Formula	Space group	observed	Method	Lattice contribution to the thermal conductivity along a at 300 K (Boltzmann transport, r2SCAN functional) [W/m·K]	κL along b at 300 K (r2SCAN, phonon BTE) [W/m·K]	Lattice thermal conductivity along the c axis at 300 K (BTE, r2SCAN) [W/m·K]	Phonon mean free path at 50% cumulative lattice thermal conductivity at 300 K (BTE, r2SCAN) [nm]	Isotopically pure average lattice thermal conductivity at 300 K (r2SCAN, BTE) [W/m·K]	Four-phonon scattering rate of heat-carrying phonons normalized to their total rate at 300 K (Boltzmann equation, r2SCAN functional) [%]
ordered Cs2ZnSn0.5Ge0.5Te4	#2	-	r2SCAN+rVV10	0.30	0.31	0.21	9.6	0.28	18.2
CsSnBi	#36	-	DFT-r2SCAN	0.19	0.17	0.23	6.3	0.20	19.0
Heusler Fe2VAl	-	thermal conductivity = 22.8 W/(m K) (polycrystal, 300 K, less the electrons' part, measured total less the Wiedemann-Franz part), thermal conductivity = 27 W/(m K) (Heusler, 300 K)	DFT-r2SCAN	89.46	89.46	89.46	66.0	97.42	6.1
BiInSe3	R3m	-	r2SCAN+rVV10	1.22	1.22	0.47	12.7	0.98	11.3